First-principles data

At the HSE06 level, Mn₆Bi₃Se₂S in C2/m (remark: not the ground state) shows a magnetization M of 2.32 μB/atom. According to r2SCAN, Sn₂F₃Br in Cmcm has a computed band gap Eg of 2.95 eV. According to PET-OMat-S (machine-learned potential), InAl₄P₂Sb₃ in R3m (at 4 GPa) (remark: without LO-TO splitting) has a highest Γ-point phonon frequency of 450 cm⁻¹. At the PBEsol level, Nb₃Se₂ in R3̄m shows a lowest optical phonon frequency at Γ (imaginary shown as negative) of -99.30 cm⁻¹. According to PET-MAD-S 1.6 (machine-learned potential), Ga₆AlN₇ in R3m has a cell volume per atom of 11.2 Å3/atom. According to PBEsol, Cd2Zr3O8 in C2/m (-1.6% uniaxial strain along [001]) has a cell volume per atom of 13.9 Å3/atom. At the LDA level, fluorite-type PtAl₂ in Fm3̄m (remark: without LO-TO splitting) shows a highest Γ-point phonon frequency of 303 cm⁻¹. According to HSE06, GeB₂ZrS₃O₃ in P1 has a computed band gap Eg of 3.05 eV. At the r2SCAN level, HfZr₂MoN₄ in Pmmm shows a formation energy per atom of -1.57 eV/atom. According to RS-DDH, AlBAs2 in P-4m2 (+1.5% biaxial strain in the (001) plane) has a computed lowest direct bandgap of 1.145 eV. At the PET-MAD-S 1.6 (machine-learned potential) level, Ba₂ZnWS₆ in Fm3̄m shows a cell volume per atom of 22.7 Å3/atom. At the rVV10+SOC level, InGa₃PSb₃ in P3m1 (-1% uniaxial strain along [0001]) shows a strain energy Es of 0.869 meV atom⁻¹ and an axial stress under uniaxial loading (tensile positive) of -0.941 GPa. At the PBEsol level, C₂GeSi₂ in R3̄m shows a cell volume per atom of 13.3 Å3/atom. At the r²SCAN+D3(BJ)-ATM level, CrB-type YSi in Cmcm (+0.8% uniaxial strain along [100]) shows an electronic density of states near the Fermi level (within about 0.2 eV) of 0.473 states/eV per atom, a mean magnitude of the group velocity on the Fermi surface of 4.786 10⁵ m/s, a strain energy Es of 0.617 meV atom⁻¹ and an axial stress under uniaxial loading (tensile positive) of 1.176 GPa. According to PBEsol, ordered Sc₀.₅Al₀.₅N in I4₁/amd (-1.5% biaxial strain in the (110) plane) has a cell volume per atom of 9.7 Å3/atom. At the PBEsol level, Mg₃Ir₂RhIn₃ in P6̄2m (remark: without LO-TO splitting) shows a highest Γ-point phonon frequency of 306 cm⁻¹. At the r²SCAN+D3(BJ) level, Au₄H₄SeS₃ in Cm shows a formation energy per atom of -0.13 eV/atom. According to SevenNet-l3i5 (machine-learned potential), MnSnAl in P4₂/mmc has a cell volume per atom of 18.4 Å3/atom. At the PBEsol level, TiVGe in I4/mmm shows a bulk modulus of 163 GPa. At the HSE06 level, Ba₂Se₃ in I4₁md shows a cell volume per atom of 32.5 Å3/atom. At the MS1 level, HfTiGaC in P-3m1 shows an electronic density of states near the Fermi level (within about 0.2 eV) of 0.313 states/eV per atom. At the r²SCAN+SOC level, Sc2Ru3In in Cmmm shows a cell volume per atom of 16.3 Å3/atom. At the PBEsol level, Cu₃AsTe₄ in I4̄2m (-1% uniaxial strain along [100]) (remark: without LO-TO splitting) shows a highest Γ-point phonon frequency of 197 cm⁻¹. According to PBEsol, YInO₂S in P4mm has a bulk modulus of 96 GPa. At the MACE-MPA-0 (machine-learned potential) level, Nb₃Fe₃Ni₃In₂Ga in Imm2 shows a formation energy per atom of -0.10 eV/atom. According to PBEsol, Sr₂LaNbO₆ in C2/m has an average high-frequency dielectric constant of 4.714 and a n_avg (long-wavelength limit, mean over directions) of 2.171. According to PBEsol+D3(BJ), La₂CuSi in Amm2 has a computed band gap Eg of 0.00 eV. According to LDA, ZrCuGeSi in P4/nmm has an electronic density of states near the Fermi level (within about 0.2 eV) of 0.411 states/eV per atom. According to r2SCAN, TiPdAu in I4mm has a unit-cell parameter a of 3.354 Å, a c-axis lattice parameter of 8.512 Å, a ρ of 12.18 g cm⁻³, a mean nearest-neighbour distance of 2.720 Å, a shortest Ti–X distance (X in the first shell) of 2.711 Å and a maximum distance from Ti to its first-shell neighbors of 2.944 Å. At the r²SCAN+D3(BJ)-ATM level, hexagonal Al₄SiC₄ shows a cell volume per atom of 11.1 Å3/atom. As measured, it has a volume of 11.20 Å³/atom (298 K, diffraction). According to MACE-MPA-0 (machine-learned potential), CoPtGeSi in Pmc2₁ has a cell volume per atom of 14.2 Å3/atom. According to HSE06, ScIn₃Bi₂O₄ in Amm2 (remark: doubtful: the cell and its end members may not have kept one structure) has an excess enthalpy over a mechanical mixture of I4/mmm Sc₂BiO₂ and I4/mmm In₂BiO₂ of 4.070 meV atom⁻¹.